Simulation summary

Compound, Space group, System, Functional, Remark, Result, lab value
tetragonal HfCo2Si2, I4/mmm, "(100) face, 5.5 Å film", r²SCAN, -, work function Φ 4.58 eV, -
arsenopyrite iron arsenic sulfide, -, -, GGA-PBEsol, -, minimum interatomic distance 2.159 Å, -
monoclinic NbW2S4Se2, Cm, "ultrathin sheet, 2 layers", r2SCAN+D3(BJ)+SOC, -, work function Φ 5.76 eV, -
FeGa, Pm-3m, "(110) surface, 10.2 Å film", GGA-PBEsol, -, electronic density of states near the Fermi level (within about 0.2 eV) 0.971 states/eV per atom; spin polarisation in the vicinity of the Fermi level -46.26 %; largest local magnetic moment (spin contribution) 1.935 Bohr magnetons, -
Cu3Au-type Rh3Hf, -, "(111) face, 9.1 Å film", optB86b-vdW, doubtful: it includes the strain energy of another functional's geometry, γ_surf 2.49 J/m², -
alpha-KHF2, I4/mcm, "(100) surface, 11.2 Å film", r²SCAN, -, ionization potential 8.67 eV, -
orthorhombic CrSBr (chromium sulfide bromide), Pmmn, -, HSE03, -, calculated VBM–CBM gap 1.63 eV, "band gap = 1.54 eV (FeOCl-type layered, scanning tunnelling spectroscopy)"
IrPt, R-3m, -, GGA-PBEsol, -, electronic density of states near the Fermi level (within about 0.4 eV) 1.292 states/eV per atom, -
monoclinic Zn2Mg3O5, C2/m, "(100) face, 13.1 Å film", GGA-PBE, -, work function Φ 5.11 eV, -
monoclinic ZrGeSi4N8, Pm, -, HSE06@PBE, -, calculated VBM–CBM gap 3.89 eV, -
hexagonal Co2Li, P6_3/mmc, "Fe replacing Co (site 1 of 2), 1 in 24", GGA-PBEsol, -, ΔE_sub 0.03 eV, -
hexagonal Mo3Nb2HfN6, P-6m2, "C replacing N (site 1 of 3), 16.7% C", TPSS, -, electronic density of states near the Fermi level (within about 0.4 eV) 0.404 states/eV per atom, -
cubic Cu (copper), Fm-3m, -, EAM (force field), -, average volume per atom 12.0 Å3/atom, volume = 11.81 Å³/atom (diffraction)
rhombohedral bismuth selenide, -, "ultrathin sheet, 3 layers", r2SCAN+D3(BJ), -, average nearest-neighbor distance 2.896 Å; thickness excluding van der Waals radii 26.50 Å; mean interlayer distance 9.757 Å, -
NiFeB2, -, "(010) surface slab, about 9 Å thick (on the ordered crystal's own axes), with Co for the outermost Fe", GGA-PBEsol, -, calculated VBM–CBM gap 0.00 eV, -
HgBa2CuO4, P4/mmm, "Sb substituting for Hg, 1 in 4", LDA, doubtful, electronic density of states near the Fermi level (within about 0.4 eV) 0.170 states/eV per atom, -
trigonal Ga2NAs, P3m1, "(11-20) face, 3.6 Å film", r²SCAN, -, ionization potential 5.54 eV, -
cubic Ag (silver), Fm-3m, "(001) face, 10.3 Å film", GGA-PBEsol, -, work function Φ 4.32 eV, "work function = 4.64 eV (fcc, single crystal, (001) face)"
anosovite-type tantalum(V) nitride, -, "(001) face, 5.1 Å film", RPBE, -, electron affinity (EA) 4.00 eV, -
monoclinic MoWS2Te2, Pm, "ultrathin sheet, 1 layer", optB88-vdW, -, work function Φ 5.02 eV, -
HfTi5Cr2N8, I4/mmm, -, vdW-DF2, not the ground state; doubtful: it includes the strain energy of another functional's geometry, "E_mix (ref. Ti3CrN4 and Hf3CrN4, both P4/mmm) 9.020 meV per atom", -
tetragonal PtFeLaSi2, I-4m2, -, MACE-MPA-0 (machine-learned potential), -, minimum optical phonon frequency ω_min at the Γ point (imaginary modes negative) 103.5 1/cm, -
monoclinic Pb3S2Se, C2/m, "(100) face, 12.9 Å film", GGA-PBE, -, electron affinity (EA) 3.57 eV, -
rhombohedral VGe2Sb, R3m, -, PET-MAD-S 1.6 (machine-learned potential), -, elastic modulus C44 17.82 GPa; isotropic Poisson ratio (VRH) 0.315; aggregate compressional wave velocity VP 3.563 km s⁻¹; transverse sound velocity vt of the polycrystalline aggregate 1.852 km s⁻¹; elastic Debye temperature θD 228.2 K, -
rhombohedral MoSiC2, R3m, "(11-20) face, 9.3 Å film", RPBE, doubtful: it includes the strain energy of another functional's geometry, γ_surf 1.62 J/m², -
rhombohedral ZnK4P2, R-3m, "(11-20) face, 11.3 Å film", GGA-PBE, -, ionization potential 2.70 eV, -
rhombohedral BiTiLa2O6, R3, "neutral vacant La site (site 2 of 2), 30-atom cell, from the pure elements", LDA, doubtful: it includes the strain energy of another functional's geometry, ΔEf 5.17 eV, -
TaMoC2, Imm2, "(100) surface, 5.9 Å film", r²SCAN, -, calculated VBM–CBM gap 0.00 eV, -
trigonal SnSeTe, P3m1, "(11-20) face, 8.3 Å film", r²SCAN, -, electronic density of states near the Fermi level (within about 0.2 eV) 0.412 states/eV per atom, -
orthorhombic Ni3Fe2Mn, Pmmm, -, GGA-PBEsol, -, formation energy -0.01 eV/atom, -
trigonal Al3Pt2, P-3m1, "neutral vacant Al site (11-fold site), 30-atom cell", GGA-PBEsol, -, average outward displacement of the defect's nearest neighbors -0.044 Å; displacement d_max of the most displaced host atom 0.167 Å, -
monoclinic Mo2S3Te, Cm, -, r2SCAN+D3(BJ), -, formation energy -0.85 eV/atom, -